Simulation summary

compound & space group & case & method & remark & ionisation energy [eV] & measured \\
\hline
AgCu2Cl3 & I-4m2 & (100) surface, 7.5 Å film & DFT (PBEsol) & - & 5.23 & - \\
InGaNAs & P3m1 & (11-20) surface, 7.5 Å film & DFT (PBEsol) & - & 5.10 & - \\
TiSnO4 & I-4m2 & (100) surface, 7.6 Å film & r2SCAN meta-GGA & - & 7.37 & - \\
CsKBr2 & P-3m1 & (11-20) surface, 9.4 Å film & PBE+D3(BJ) & - & 5.73 & - \\
Tl2O & R-3m, no. 166 & sheet, 1 layer & PBE+D3(BJ) & - & 4.75 & - \\
In2Ga3P5(100) & Imm2, no. 44 & 4.0 Å film & PBE0@PBE & - & 6.35 & - \\
α-SnS(110) & - & 9.5 Å film & HSEsol & - & 5.60 & SnS (Pnma): ionisation energy = 4.71 eV (single crystal, 300 K, XPS) \\
Al3NPSb(010) & Cm, no. 8 & 3.6 Å film & DFT (PBEsol) & - & 5.59 & - \\
Ge2N2O & Cmc21 & (010) surface, 11.7 Å film & WC & - & 6.57 & - \\
TiSi3C4(11-20) & P3m1, no. 156 & 6.3 Å film & DFT (PBEsol) & - & 4.98 & - \\
In6Se5S & Cm, no. 8 & sheet, 2 layers & PBE0@PBE & doubtful & 6.47 & - \\
Sb2SeTe2 & - & sheet, under +1.2% of biaxial strain in its plane & DFT (PBE) & - & 5.12 & - \\
InGaS2 & R3m & sheet, 1 layer & r²SCAN+D4 & doubtful & 6.83 & - \\
InGa2Al2P5(11-20) & R3m, no. 160 & 7.8 Å film & vdW-DF2 & - & 5.61 & - \\
GeH & - & sheet & rSCAN & - & 5.12 & - \\
sphalerite (ZnS) & - & (110) slab, 7.6 Å film & DFT (PBEsol) & - & 6.05 & ionisation energy = 7.5 eV ((110) face, photoemission) \\
BiSbO4(010) & Cmmm, no. 65 & 3.7 Å film & DFT (PBE) & - & 6.17 & - \\
Al6AsP2Sb3 & Cm & (010) surface, 12.4 Å film & DFT (PBEsol) & - & 4.93 & - \\
InGaAl2N4(100) & I-4, no. 82 & 11.5 Å film & HSE06@PBE & - & 5.47 & - \\
W2S3Se & Cm, no. 8 & sheet, 1 layer & PBE+D3(BJ) & doubtful & 5.28 & - \\
BN & - & neutral N vacancy in a sheet, under +1.6% of biaxial strain in its plane, 32-atom cell & DFT (PBEsol) & - & 3.12 & - \\
MgCdTe2(11-20) & P3m1, no. 156 & 7.0 Å film & DFT-LDA & - & 5.75 & - \\
Al2NP(11-20) & P3m1, no. 156 & 3.5 Å film & DFT-LDA & - & 5.86 & - \\
Sb4Se3S3 & - & sheet & SCAN & - & 5.46 & - \\